DFT results

GGA-PBEsol predicts that Sc4As3Se (P-6m2, no. 187) has a bulk modulus of 91 GPa. r²SCAN gives Ni15La48N (Cm, no. 8) a computed band gap of 0.0 eV. r²SCAN gives Mo3K2Se4 (Pm-3m, no. 221) a density of 4.87 g/cm³ and a cohesive energy of 4.02 eV/atom. r²SCAN gives Ta7Te4Se9 (R3) a volume of 23 Å³/atom. r²SCAN gives Sc3CO2 (Immm, no. 71) (face: (0 0 1)) a surface energy of the lowest termination of (001) of 1.35 J/m² and a work function of the lowest termination of (001) of 1.65 eV. r²SCAN predicts that Ta2PbO7 (C2/c, no. 15) has a shear modulus of 68 GPa and a Young's modulus of 173 GPa. r2SCAN+rVV10 gives Al2Te3 (P61) a formation energy of -0.5 eV/atom. Measurements on Al2Te3 (phase not stated) find a formation enthalpy of -78 kcal/mol (298 K, combustion microbomb calorimetry). r2SCAN+D4 gives 2H-LaBr2 a shear modulus of 10 GPa and a Young's modulus of 25 GPa. GGA-PBEsol predicts that Ti2Al3N (P63/mmc) has a density of 3.72 g/cm³, an energy above competing phases of 124 meV/atom and a states at Fermi level of 0.46 per eV per atom. r²SCAN predicts that CsCl-type RuTi has a shear modulus of 118 GPa and a Young's modulus of 304 GPa. r2SCAN+rVV10 predicts that BiAgS2 (P3_121, no. 152) has a formation energy of -0.3 eV/atom. As measured, BiAgS2 (phase not stated) has a formation enthalpy of -118.6 kJ/mol (298 K, EMF). HSE predicts that PdMo2O8 (Pnnm) has a computed least direct gap of 3.34 eV, a density of 4.02 g/cm³ and an energy above competing phases of 84 meV/atom. r²SCAN predicts that Sc2Si2O7 (P4_12_12, no. 92) has a density of 3.64 g/cm³, an energy above competing phases of 26 meV/atom and a cohesive energy of 6.80 eV/atom. Experiment gives Sc2Si2O7 (thortveitite, C2/m) a density of 3.3 g/cm³. r²SCAN predicts that Fe3CoAs8 (P2/m) has a formation energy of -0.2 eV/atom. r2SCAN+D4 predicts that La3N2F2 (R-3m, no. 166) has a density of 6.39 g/cm³, an energy above competing phases of 75 meV/atom and a states at Fermi level of 0.18 per eV per atom. HSE predicts that Be3Zn2Ge2Si3N10 (Pmc2_1, no. 26) (carriers: electrons) has an electron mass in HSE06, in the lightest direction of 0.35 mₑ, an electron mass in HSE06, in the heaviest direction of 0.74 mₑ, a density-of-states mass of the electrons in HSE06 of 0.41 mₑ, an assured density-of-states mass of the electrons in HSE06 of 0.41 mₑ, a complexity factor of the electrons in HSE06 of 0.9 and an assured complexity factor of the electrons in HSE06 of 0.9. r²SCAN gives ZnAu2Hf5 (P4/nmm, no. 129) (remark: the magnetic order is undecided) a net magnetic moment of 0.1 μB/atom. r²SCAN gives PdTa2 (P4/nmm, no. 129) a formation energy of -0.3 eV/atom. r2SCAN+rVV10 predicts that MgLi2GeTe4 (I-42m, no. 121) (remark: with most of the surface rearranged) has a mean surface energy of the equilibrium shape of 0.41 J/m², a share of the equilibrium shape on its main form of face of 69 %, a flatness of the equilibrium shape of 1.01, an elongation of the equilibrium shape of 1, a sphericity of the equilibrium shape of 0.92 and a formation energy of a 5 nm particle of -0.594 eV per atom. diffusion Monte Carlo on cohesion (with LDA's fixed nodes) gives RbCuO4H4 (C2/m, no. 12) a cohesive energy by diffusion Monte Carlo of 3.42 eV per atom. r2SCAN+rVV10 gives a neutral vacancy on the Al sublattice in AlGaTe2 (Cmc2_1, no. 36) a change of the net moment by a vacancy of 0.00 μB. r²SCAN predicts that chalcopyrite-type ZnGeP2 has a volume of 20 Å³/atom. In experiments on it, the volume is 20.05 Å³/atom (diffraction). HSE predicts that Ba3BN3 (P4/mmm) has a computed least direct gap of 1.42 eV. r2SCAN+rVV10 gives AuBa3I5 (Pnma, no. 62) a formation energy of -1.8 eV/atom. the study of a defect (r2SCAN, against HSE06's band edges, with one trapped carrier's self-interaction removed) gives an Al atom occupying a Si lattice site in Sn5Zn12Si7N24 (P1, no. 1) a defect's formation energy in mid-gap, under the growth that favours it of 0.18 eV. r²SCAN predicts that IrCu6O8 (Immm, no. 71) has a formation energy of -0.7 eV/atom. r²SCAN predicts that Cd2Zr5B8 (P-3m1, no. 164) has a density of 6.73 g/cm³, an energy above competing phases of 11 meV/atom, a cohesive energy of 6.21 eV/atom and a states at Fermi level of 0.17 per eV per atom. the study of a defect (r2SCAN, against HSE06's band edges) predicts that Ni on Cu's site in NaCuZnSiS4 (I-4) has a defect's formation energy in mid-gap, under the growth that favours it of 0.52 eV. HSE06 with spin-orbit coupling gives BeTe (F-43m) a computed band gap of 2.4 eV. When it is measured, the band gap is 2.8 eV (indirect). r²SCAN predicts that Zr4N (Cmce, no. 64) has a computed band gap of 0.0 eV. r²SCAN predicts that Ta2Ti2Sc9C11 (P-1, no. 2) (remark: the magnetic order is undecided) has a net magnetic moment of 0.0 μB/atom. r2SCAN+rVV10 predicts that Ge2Ta2O7 (130) (Cmc2_1, no. 36) has a surface energy of 0.8 J/m2.